Computed values

Compound  Symmetry  System  Method  Mean atomic volume [Å³ per atom]  lab value
BaSnO2  #99  ε_biax = -2.25% in the (001) plane  DFT-PBE  19.7  -
CoNi2Ge6  I4/mmm  -1% biaxial strain in the (001) plane  DFT-PBEsol  15.4  -
Pb3HfNb2O9  #65  ε_biax = +2.4% in the (001) plane  SevenNet-0 (machine-learned potential)  14.5  -
Mo4AlSe8  #216  initial space group F-43m  PET-OMat-S (machine-learned potential)  20.8  -
Al4MgZnO8  #216  ε_biax = -1% in the (111) plane  SevenNet-l3i5 (machine-learned potential)  9.6  -
MoPb2  #180  -  PET-OMAD-S (machine-learned potential)  21.7  -
CdO  Fm-3m  -  DFT-PBEsol  12.9  volume 12.94 Å³/atom (diffraction)
V2CP MAX phase  P63/mmc  -  DFT-PBEsol  10.8  -
ordered In0.5Ga0.5S  #156  -  r2SCAN+D3(BJ)  23.8  -
Sb2Te  #64  at p = 6 GPa  PET-OMat-S (machine-learned potential)  27.4  -
ordered Na1.5Li1.5Sb  #156  -  DFT-PBE  24.9  -
MgZn2O3  #44  at p = 10 GPa  vdW-DF-cx  11.3  -
NaSc2NbO6  P4mm  -  SevenNet-l3i5 (machine-learned potential)  13.7  -
HfSi6C4Ge3  #160  -  MACE-MPA-0 (machine-learned potential)  14.8  -
CoNi2Si6  #164  -  DFT-PBE  13.1  -
CGeSi10  #8  -  MACE-MPA-0 (machine-learned potential)  18.9  -
AlBAs2  #187  -  PBE+D3  23.5  -
SiGe  P-3m1  -4.5% uniaxial strain along [0001]  DFT (r2SCAN)  20.6  -
Sr2TiNbO6  I4/m  -  MACE-MPA-0 (machine-learned potential)  12.9  -
Y3Sc2InN6  #156  -  PET-OMAD-S (machine-learned potential)  12.9  -
TaTiRu2  #123  -  DFT-PBE  15.3  -
Na2CdSnSe4  C2/m  -2.25% biaxial strain in the (010) plane  PET-OMAD-S (machine-learned potential)  23.1  -
Cu3In2AlO6  #12  -  optB88-vdW  13.0  -
Ti2TaAlC2  P63/mmc  -  DFT-PBEsol  12.7  -
SrCaAsI  #25  -  DFT (r2SCAN)  44.7  -
Sr2HfSnO6  P4/mbm  -  SevenNet-l3i5+D3(BJ) (machine-learned potential)  13.6  -
FePtNi2  #51  +1.2% strain applied along the [100] axis  PET-OMat-S (machine-learned potential)  12.5  -
1T-tin diselenide  -  -  PET-OMat-S+D3(BJ) (machine-learned potential)  25.7  volume 25.73 Å³/atom (diffraction)
Al3Ga3As4Sb2  #8  -  DFT-PBE  25.6  -
rock-salt PbSe  Fm-3m  -  DFT-PBEsol  29.0  volume 28.67 Å³/atom (298 K, diffraction)
LiLaV2O7  #119  +1% strain applied along the [110] axis  PET-OMat-S (machine-learned potential)  12.3  -
Na4MnSiF12  R-3m  -  DFT-PBEsol  12.2  -